DFT results

Compound & Symmetry & Case & lab value & Functional & Volume [Å³ per atom] \\
\hline
ScRhGe & #62 & - & - & r2SCAN & 16.6 \\
TlAuS₂ & #14 & - & - & r2SCAN+rVV10 & 24.3 \\
BaPtCl₆ (barium chloroplatinate) & #2 & non-spin-polarized & - & r2SCAN+rVV10 & 26.5 \\
TaNCl₂ & #44 & - & - & PBE & 24.8 \\
LiBeBN2 & Cccm & - & - & r2SCANh & 9.7 \\
NaCu₃S₂ & #111 & - & - & HSE06 & 22.2 \\
Ni(CN)2 & C2/m & - & - & r2SCAN & 15.2 \\
VOF₃ (vanadyl trifluoride) & #44 & - & VOF3 (P21/c): volume = 13.02 Å³/atom (183 K, diffraction) & HSE06+D3 & 13.5 \\
NaSbF₆ (sodium hexafluoroantimonate(V)) & #149 & - & NaSbF6 (Fm-3m): volume = 17.13 Å³/atom (diffraction) & HSE06 & 15.5 \\
γ-vanadium dihydride & #225 & - & volume = 6.49 Å³/atom (diffraction) & PBE & 6.2 \\
Nb₄Au & #69 & - & - & r2SCAN & 17.8 \\
LuScPt₂In & #127 & - & - & r2SCAN & 19.9 \\
Li4Ni3CoO8 & C2/m & - & - & r2SCAN & 8.2 \\
RhTe₈ & #148 & - & - & r2SCAN+rVV10 & 31.1 \\
LiCoPdF₆ & #146 & - & - & PBE & 12.6 \\
MnMoCl₆ & #1 & - & - & r2SCAN+U+rVV10 & 24.5 \\